DFT results

Formula; Space group; System; Method; Remark; Result; observed
(331)-oriented TmCu4Ag surface; F-43m, No. 216; -; r²SCAN; -; surface energy 1.67 J/m2; -
(101)-oriented Ba3Au4Sn4 surface; Immm, No. 71; -; r²SCAN; -; work function 2.46 eV; -
CoNb3Se6; P6322; (0001) surface; r²SCAN; -; surface energy 0.46 J/m2; -
(0001)-oriented CuSiAsS surface; R3m, No. 160; -; r²SCAN; may be polar; surface energy 0.45 J/m2; -
PdGeF6; R-3, No. 148; -; Boltzmann equation in r²SCAN; without scattering by spins; "ratio of the best direction's lattice thermal conductivity to the worst's at 300 K by the Boltzmann equation in r2SCAN 1.31; lattice thermal conductivity in its worst direction at 300 K by the Boltzmann equation in r2SCAN 6.70 W/(m K); mean lattice thermal conductivity in r2SCAN at 300 K 7.4 W/(m K)"; -
Nb6Cu7; R-3m, No. 166; -; r²SCAN; -; net magnetic moment 0.17 μB/atom; -
B1 HfN; -; -; r²SCAN; -; volume 11.6 Å³/atom; volume = 11.53 Å³/atom (diffraction)
InAsSe; Pnma, No. 62; -; Boltzmann equation in r²SCAN+rVV10; -; "share of the lattice thermal conductivity that is tunnelling between modes at 300 K by the Boltzmann equation in r2SCAN 1.54 %; ratio of the best direction's lattice thermal conductivity to the worst's at 300 K by the Boltzmann equation in r2SCAN 11.68; lattice thermal conductivity in its worst direction at 300 K by the Boltzmann equation in r2SCAN 0.92 W/(m K); mean width of the phonons, as a share of their frequency, at 300 K by the Boltzmann equation in r2SCAN 1.40 %; mean lattice thermal conductivity at 300 K by the Boltzmann equation in r2SCAN 5.29 W/(m K); mean lattice thermal conductivity in r2SCAN with dispersion forces at 300 K in grains of 20 nm 1.8 W/(m K)"; -
(310)-oriented Hg2ZnS3 surface; Cmc21, No. 36; -; r²SCAN; -; surface energy 0.29 J/m2; -
K2C2O4; Pbam, No. 55; -; Boltzmann equation in r²SCAN; -; mean width of the phonons, as a share of their frequency, at 300 K by the Boltzmann equation in r2SCAN 18.05 %; -
(101)-oriented CuBe2GaS4 surface; I-42m, No. 121; -; r²SCAN; -; surface energy 0.71 J/m2; -
Co(SCN)2; C2/m, No. 12; -; r²SCAN; -; "largest atomic moment 2.38 μB; magnetisation 0.00 T; lead of parallel spins over the best other order -5 meV per magnetic atom"; ordered moment = 3.018 μB (for Co, 1.5 K, powder neutron diffraction)
PtCu3; Pm-3m; -; r²SCAN, from the Fermi surface; -; mean plasma frequency 6.76 eV; -
Ti4CoBi2; I4/mcm, No. 140; -; r²SCAN; -; bulk modulus 87 GPa; -
BaSrCoN2; C2/m, No. 12; -; r²SCAN; -; "shear modulus 20 GPa; Young's modulus 51 GPa"; -
RbSc5Te8; C2/m, No. 12; -; Meep, on r²SCAN+rVV10 with the gap of HSE06; -; "wire-grid extinction ratio at 193 nm 22.8 dB; wire-grid transmittance at 193 nm 28 %"; -